Simulation summary

[r2SCAN] ZnMg3O4 (Pmmm, No. 47): mean atomic volume = 9 Å^3/atom
[HISS+SOC] Hg4MgSe4Te (I-4m2, No. 119): mean atomic volume = 29 Å^3/atom
[MACE-MPA-0 (machine-learned potential)] V6IrNi (Pm-3): mean atomic volume = 13 Å^3/atom
[PBEsol] GaAg2SrGe (I4mm, No. 107): mean atomic volume = 21 Å^3/atom
[HSE06] Ni10CoMn (C2/m, No. 12): mean atomic volume = 11 Å^3/atom
[optB88-vdW] Mo5Lu (P4/mmm, No. 123): mean atomic volume = 17 Å^3/atom
[PET-OMat-S (machine-learned potential)] SiGe (P3m1, No. 156): mean atomic volume = 22 Å^3/atom
[SevenNet-l3i5 (machine-learned potential)] Rb2MgCdF6 (Fm-3m), +2.25% biaxial strain in the (001) plane: mean atomic volume = 16 Å^3/atom
[TM] HgTe (F-43m): mean atomic volume = 35 Å^3/atom [experiment: volume = 34.01 Å³/atom (diffraction)]
[PET-OMat-S (machine-learned potential)] TlLiNaSb (R3m, No. 160): mean atomic volume = 29 Å^3/atom
[r2SCAN+D4] In4Se3S (R3m, No. 160), at a pressure of 2 GPa: mean atomic volume = 27 Å^3/atom
[TM] Ti10AlGa (C2/m): mean atomic volume = 17 Å^3/atom
[LDA] rhombohedral graphite (C), -3.6% biaxial strain parallel to (0001): mean atomic volume = 8 Å^3/atom [experiment: unstrained C (R-3m): volume = 8.74 Å³/atom (diffraction)]
[optB88-vdW] Cu2BaP2 (I4/mmm, No. 139): mean atomic volume = 19 Å^3/atom
[r2SCAN] In2TlH3F6 (C2/m, No. 12): mean atomic volume = 19 Å^3/atom
[LDA] Sn2Hf (Cmcm, No. 63): mean atomic volume = 22 Å^3/atom